{"compound": "calcite-type iron(III) borate", "system": "Mn substituting for Fe (Mn_Fe), 1 of 8 replaced", "method": "DFT-PBEsol", "calculated widest gap in the density of states around EF [eV]": 0.348, "calculated E_gap (HOMO-LUMO) [eV]": 0.000}
{"compound": "Hf6CN5", "space_group": "P2/m", "method": "OFR2", "density of electronic states g(E) within roughly 0.4 eV on either side of the Fermi level [states/eV per atom]": 0.260}
{"compound": "tetragonal strontium titanium trioxide", "space_group": "I4/mcm", "system": "Ba substituting for Ti (Ba_Ti), 1 of 8 replaced", "method": "DFT-PBEsol", "substitution energy E_sub [eV]": 10.04}
{"compound": "InAu3Sb2", "space_group": "I4/mmm", "method": "PET-MAD-S 1.6 (machine-learned potential)", "second-order elastic constant C11 [GPa]": 88.36, "second-order elastic constant C12 [GPa]": 85.58, "second-order elastic constant C13 [GPa]": 47.20, "second-order elastic constant C33 [GPa]": 58.91, "second-order elastic constant C44 [GPa]": -2.47}
{"compound": "Al4GaIn3N6P2", "space_group": "Cm", "method": "DFT-r2SCAN", "crystallographic density Dx [g/cm^3]": 4.793, "⟨dNN⟩ [Å]": 2.026, "cell length a [Å]": 11.86, "b-axis length [Å]": 6.996, "c-axis length [Å]": 6.769, "conventional unit-cell parameter β [degrees]": 124.5}
{"compound": "Al5NiFe4", "space_group": "P4/mmm", "method": "EAM (force field)", "incompressibility [GPa]": 82}
{"compound": "ordered Cd0.6Zn0.4S", "space_group": "C2", "system": "(100) surface plane, film thickness 8.9 Å", "method": "r2SCAN+D4", "remark": "doubtful: it includes the strain energy of another functional's geometry", "γ_surf [J m-2]": 1.00}
{"compound": "Cu3Pt2Co3", "space_group": "Pmmm", "system": "neutral Pt monovacancy (V_Pt) (next to 4 Co and 8 Cu), supercell of 32 atoms", "method": "DFT-r2SCAN", "density of electronic states g(E) within roughly 0.4 eV on either side of the Fermi level [states/eV per atom]": 0.548, "spin polarisation of the electronic states near the Fermi level [%]": -53.83, "net μ_spin per cell [μ_B]": 26.17, "largest atomic spin magnetic moment [μ_B]": 2.063}
{"compound": "Au2Zr", "space_group": "I4/mmm", "system": "(100) surface plane, film thickness 5.3 Å", "method": "DFT-r2SCAN", "workfunction [eV]": 4.22}
{"compound": "BeCs4P2", "space_group": "R-3m", "system": "(10-10) surface plane, film thickness 5.2 Å", "method": "HISS+SOC", "electron affinity [eV]": 1.09}
{"compound": "Mo3S5Te", "system": "P substituting for S (P_S) (site 3 of 5) in a sheet, 1 of 15 replaced", "method": "HSEsol", "remark": "doubtful", "electron affinity [eV]": 4.95}
{"compound": "VCu2S4", "system": "Cl substituting for S (Cl_S) in a sheet, 1 of 16 replaced", "method": "DFT-r2SCAN", "density of electronic states g(E) within roughly 0.4 eV on either side of the Fermi level [states/eV per atom]": 0.502, "spin polarisation of the electronic states near the Fermi level [%]": -26.04, "net μ_spin per cell [μ_B]": 2.741, "largest atomic spin magnetic moment [μ_B]": 0.186}
{"compound": "C14 ReBe2", "method": "DFT-r2SCAN", "heat of formation [eV atom⁻¹]": -0.41}
{"compound": "In6Au2AgNi3Pd3", "space_group": "R3", "method": "HISS", "cell volume per atom [Å³/atom]": 17.9}
{"compound": "CrSi", "space_group": "P4/nmm", "system": "neutral Cr-on-Si antisite, 32-atom cell", "method": "DFT-r2SCAN", "density of electronic states g(E) within roughly 0.4 eV on either side of the Fermi level [states/eV per atom]": 0.501, "spin polarisation of the electronic states near the Fermi level [%]": 7.78, "net μ_spin per cell [μ_B]": 2.169, "largest atomic spin magnetic moment [μ_B]": 2.375}
{"compound": "WTaSi", "space_group": "Ima2", "system": "(010) surface plane, film thickness 9.0 Å", "method": "DFT-PBEsol", "density of electronic states g(E) within roughly 0.2 eV on either side of the Fermi level [states/eV per atom]": 0.882}
{"compound": "SnNb2Ti", "space_group": "P42/mmc", "system": "neutral Sn monovacancy (V_Sn), supercell of 32 atoms", "method": "DFT-r2SCAN", "remark": "doubtful: the average over energy may be far from the value at the Fermi level itself, and can even change the other way", "density of electronic states g(E) within roughly 0.4 eV on either side of the Fermi level [states/eV per atom]": 1.207}
{"compound": "In3Te4", "space_group": "R-3m", "system": "W substituting for In (site 1 of 2), 1 in 12", "method": "r2SCAN+rVV10", "cell length a [Å]": 4.283, "c-axis length [Å]": 40.90, "doped-site bond distance d_avg, averaged over the 6 nearest neighbours [Å]": 2.747, "atomic volume change ΔΩ/Ω0 [%]": 0.059}
{"compound": "CuCaSb", "space_group": "P63/mmc", "system": "neutral Cu monovacancy (V_Cu), supercell of 24 atoms", "method": "DFT-r2SCAN", "density of electronic states g(E) within roughly 0.4 eV on either side of the Fermi level [states/eV per atom]": 0.154}
{"compound": "Mg2Pd3Cu3", "space_group": "Pmmm", "system": "Zn substituting for Cu (next to 4 Cu, 4 Mg and 4 Pd), 1 in 12", "method": "r2SCAN+SOC", "density of electronic states g(E) within roughly 0.4 eV on either side of the Fermi level [states/eV per atom]": 0.229}
{"compound": "In5NP4", "space_group": "I-4", "system": "Si substituting for P (Si_P), 1 of 16 replaced", "method": "DFT-HSE06", "calculated widest gap in the density of states around EF [eV]": 0.674, "calculated E_gap (HOMO-LUMO) [eV]": 0.000}
{"compound": "Sc2AsSe", "space_group": "P63/mmc", "system": "V substituting for Sc, 1 in 16", "method": "DFT-PBEsol", "density of electronic states g(E) within roughly 0.4 eV on either side of the Fermi level [states/eV per atom]": 0.415, "spin polarisation of the electronic states near the Fermi level [%]": -0.81, "net μ_spin per cell [μ_B]": 1.636, "largest atomic spin magnetic moment [μ_B]": 1.807}
{"compound": "VTiZrSe6", "space_group": "Cm", "method": "r2SCAN+D3(BJ)", "average bond length from Ti to its 6 closest atoms [Å]": 2.552, "average bond length from Zr to its 6 closest atoms [Å]": 2.658}
{"compound": "MoWS3Se", "space_group": "Pm", "system": "atomically thin sheet, 1L nanosheet", "method": "PBE0@PBE", "remark": "doubtful", "electron affinity [eV]": 3.44}
{"compound": "AlCd2AgO4", "space_group": "I-42m", "system": "(100) surface plane, film thickness 7.6 Å", "method": "r2SCAN+rVV10", "VBM depth below vacuum [eV]": 6.77}
{"compound": "MoTaC2", "space_group": "P-3m1", "method": "DFT-PBEsol", "density of electronic states g(E) within roughly 0.4 eV on either side of the Fermi level [states/eV per atom]": 0.567}
{"compound": "WHfSi", "space_group": "Pnma", "system": "Cr substituting for W (Cr_W), 1 of 8 replaced", "method": "HSE03", "density of electronic states g(E) within roughly 0.4 eV on either side of the Fermi level [states/eV per atom]": 0.331}
{"compound": "chalcopyrite silver aluminium diselenide", "system": "Co substituting for Al (Co_Al), 1 of 8 replaced", "method": "DFT-r2SCAN", "remark": "doubtful: two programs disagree under PBEsol", "c-axis length [Å]": 10.93}
{"compound": "Rh4TiMg3", "space_group": "R-3m", "system": "(11-20) surface plane, film thickness 6.5 Å", "method": "r2SCAN+D3(BJ)", "density of electronic states g(E) within roughly 0.2 eV on either side of the Fermi level [states/eV per atom]": 0.488}
{"compound": "SnAu2SrS4", "space_group": "I222", "system": "(100) surface plane, film thickness 9.7 Å", "method": "DFT-r2SCAN", "γ_surf [J m-2]": 0.53}
{"compound": "Cd2ZnSe3", "space_group": "P31m", "system": "Te substituting for Se (next to 3 Cd and 1 Zn), 1 in 18", "method": "DFT-r2SCAN", "calculated widest gap in the density of states around EF [eV]": 1.124, "calculated E_gap (HOMO-LUMO) [eV]": 1.124, "lab value": "undoped Cd2ZnSe3 (alloy, P63mc): band gap 1.99 eV (295 K, photoluminescence)"}
{"compound": "KCN", "space_group": "Pmmn", "system": "(001) surface, 15.8 Å film", "method": "N12-SX", "calculated minimum direct band gap [eV]": 6.625}